First-principles data

compound & space group & functional & remark & result & observed \\
\hline
tetragonal aluminum tantalate & P$\bar{4}$m2, No. 115 & PBE & doubtful & average electron effective mass 0.83 m_0 & - \\
rhombohedral cesium germanium triiodide & - & r²SCAN & - & a 8.432 Å; length of lattice vector c 10.75 Å; ρ$_{calc}$ 4.413 g/cm³; ⟨d$_{NN}$⟩ 3.049 Å & a = 8.358, c = 10.61 Å (293 K, diffraction) \\